Zr$_{6}$Ge$_{2}$Si (space group P-62m) by DFT (r2SCAN) → V/N 20.2 Å3/atom
zirconium tin oxide Zr$_{2}$SnO$_{5}$ (space group P2$_{1}$/c) by DFT (r2SCAN) → V/N 13.4 Å3/atom
AgMgZnAlO4 (space group Pc) by DFT (r2SCAN) → V/N 12.2 Å3/atom
ZnIn2SiAs4 (space group I-4) by DFT (r2SCAN) → V/N 24.7 Å3/atom
GaTi$_{2}$GeTe$_{2}$ (space group P-4m2) by DFT (r2SCAN) → V/N 21.5 Å3/atom
intermetallic TaFe$_{2}$Cu$_{3}$ (space group P6/mmm) by DFT-PBEsol → V/N 12.6 Å3/atom
yttrium zirconium oxide Y$_{2}$Zr$_{5}$O$_{13}$ (space group P1) by DFT (r2SCAN) → V/N 12.0 Å3/atom
calcium cadmium oxide Ca$_{2}$CdO$_{3}$ (space group Fddd) by r²SCAN+rVV10 → V/N 13.3 Å3/atom
CsNaSr6Nb16O32 (space group Pm) by DFT (r2SCAN) → V/N 13.7 Å3/atom
thulium titanium germanide TmTiGe (space group P4/nmm) by DFT (r2SCAN) → V/N 20.2 Å3/atom
thallium copper gallium telluride TlCu$_{15}$Ga$_{16}$Te$_{32}$ (space group P1) by HSEsol → V/N 27.1 Å3/atom
neodymium silver thorium telluride NdAgThTe$_{4}$ (space group P2/m) by r²SCAN+rVV10 → V/N 35.3 Å3/atom
KNaBaCu4O8 (space group Amm2) by r²SCAN+U → V/N 14.6 Å3/atom
SrLaAlGeO$_{6}$ (space group R3) by DFT (r2SCAN) → V/N 11.0 Å3/atom
Cu$_{5}$SeS$_{3}$ (space group R3m) by DFT (r2SCAN) → V/N 16.9 Å3/atom
BAs (space group P63mc) by DFT (r2SCAN) → V/N 13.7 Å3/atom [expt.: BAs (F-43m): volume 13.63 Å³/atom (diffraction)]